First-principles data

Measurements on PbS (Fm-3m) find a shear modulus of 27.9 GPa (isotropic average of measured elastic constants), a Young's modulus of 84 GPa (cubic, polycrystal, 293 K), a C11 of 126.1 GPa (rock salt, 300 K), a C12 of 29.8 GPa (cubic) and a C44 of 24.8 GPa (galena, single crystal, 298 K). We ran r²SCAN+rVV10 on galena (PbS) (space group Fm-3m) and found that its Voigt–Reuss–Hill shear modulus is 34.07 GPa, its VRH Young's modulus is 86.64 GPa, its elastic tensor component C11 is 155.6 GPa, its elastic tensor component C12 is 17.07 GPa and its elastic tensor component C44 is 20.28 GPa.